Computed values

1. Na$_{2}$HfI$_{6}$ (space group R-3): rev-vdW-DF2 formation energy -1.4 eV per atom
2. ordered Cu$_{3}$Zn$_{0.5}$Cd$_{0.5}$Sn$_{2}$O$_{6}$ (space group I4mm): SevenNet-l3i5 (machine-learned potential) (remark: doubtful: it includes the strain energy of another functional's geometry) mixing enthalpy with respect to P4mm Cu$_{3}$CdSn$_{2}$O$_{6}$ and P4mm Cu$_{3}$ZnSn$_{2}$O$_{6}$ -2.257 meV atom⁻¹
3. Pd$_{9}$Sn$_{2}$Bi (space group P4/mmm), aluminum substitutional on tin, substitution level 1/4: DFT-r2SCAN substitution energy -0.6 eV
4. ordered MgS$_{0.2}$Te$_{0.2}$Se$_{0.6}$ (space group Cm): DFT-HSE06 average distance between Se and its 4 nearest neighbours 2.579 Å, average distance between Te and its 4 nearest neighbours 2.755 Å
5. Sc$_{5}$CoGa$_{4}$ (space group P4/mmm), (110) facet, t$_{film}$ = 9.1 Å: DFT-PBEsol work function 3.8 eV
6. ordered Ba$_{0.5}$Ca$_{1.5}$Ag$_{2}$SeTeF$_{2}$ (space group I4mm): DFT-r2SCAN mixing enthalpy with respect to P4mm Ba$_{2}$Ag$_{2}$SeTeF$_{2}$ and P4mm Ca$_{2}$Ag$_{2}$SeTeF$_{2}$ 11.76 meV atom⁻¹
7. TaNi$_{2}$P$_{2}$ (space group P-3m1), (10-11) facet, t$_{film}$ = 13.8 Å: TM (remark: doubtful: it includes the strain energy of another functional's geometry) γ$_{surf}$ 1.3 J/m²
8. NbTi$_{5}$O$_{12}$ (space group C2/m), neutral titanium monovacancy (site 3 of 3), 36-atom supercell, referenced to the pure elements: DFT-r2SCAN formation enthalpy 10.3 eV
9. Rh$_{2}$CuAgAl$_{8}$ (space group P-1), neutral copper-on-aluminum antisite defect (site 2 of 4), supercell of 24 atoms: HSE12s N(E) within ~0.4 eV of E$_{F}$ 0.193 states/eV per atom
10. BaAu$_{4}$Bi (space group F-43m), strontium substitutional on barium, 25% Sr-doped: HISS N(E) within ~0.4 eV of E$_{F}$ 0.245 states/eV per atom
11. NaTlO2 (space group I41/amd), (101) surface, 8.5 Å film: GAM (remark: doubtful: it includes the strain energy of another functional's geometry) γ$_{surf}$ 0.5 J/m²
12. SrMgZn (space group P-6m2), aluminum substitutional on zinc, substitution level 1/12: DFT-HSE06 N(E) within ~0.4 eV of E$_{F}$ 0.635 states/eV per atom
13. Mg$_{2}$ZnSi (space group Amm2), (010) facet, t$_{film}$ = 9.7 Å: DFT-r2SCAN γ$_{surf}$ 0.9 J/m²
14. iron orthovanadate (space group Imma): HISS calculated width of the largest electronic gap close to E$_{F}$ 3.660 eV, calculated highest occupied to lowest unoccupied eigenvalue gap 3.660 eV, highest spin moment of any atom 4.242 μB; vs measured: FeVO4 (P-1): ordered moment 4.51 μB (for Fe, the largest of three sites, along the ellipse's major axis, at 2 K, by neutron diffraction); FeVO4 (phase I, P-1): band gap 2.1 eV
15. WAs2 (space group Cmc21), (110) surface, 12.6 Å film: vdW-DF2 N(E) within ~0.2 eV of E$_{F}$ 0.500 states/eV per atom
16. Ta$_{4}$Mo$_{2}$Zn$_{3}$Ga (space group Amm2): SG4 (remark: doubtful: the cell and its end members may not have kept one structure) mixing enthalpy with respect to P4/mbm Ta$_{2}$MoGa$_{2}$ and P4/mbm Ta$_{2}$MoZn$_{2}$ -24.80 meV atom⁻¹
17. Ga$_{3}$Al$_{3}$P$_{2}$As$_{4}$ (space group Pmm2): DFT-HSE06 formation energy -0.6 eV per atom
18. PtNiAl$_{2}$ (space group I-4m2), neutral platinum monovacancy, supercell of 36 atoms: DFT-r2SCAN N(E) within ~0.4 eV of E$_{F}$ 0.265 states/eV per atom
19. CsCuCdSeS (space group C2/m): r2SCAN+rVV10 effective mass of electrons 0.33 m₀
20. ScMnPt$_{2}$ (space group I4/mmm), (100) facet, t$_{film}$ = 4.1 Å: r2SCAN+rVV10 total magnetic moment per atom 1.2 μ_B/atom
21. La2Cu2O5 (space group Pbam), (010) surface, 5.2 Å film: DFT-HSE06 calculated bandgap energy 0.0 eV
22. Rb$_{2}$MgHF$_{3}$ (space group Immm): MS0 (remark: doubtful: it includes the strain energy of another functional's geometry) formation energy -2.5 eV per atom
23. Mn$_{2}$PtGe (space group P4/mmm), indium substitutional on germanium, substitution level 1/8: optB88-vdW N(E) within ~0.4 eV of E$_{F}$ 0.853 states/eV per atom, spin polarization ratio near the Fermi energy -37.85 %, total magnetic moment per cell 50.24 μB, highest spin moment of any atom 3.097 μB
24. ScNi$_{2}$Al$_{3}$ (space group P6$_{3}$/mmc), zinc substitutional on nickel, substitution level 1/16: DFT-PBEsol substitution energy 1.2 eV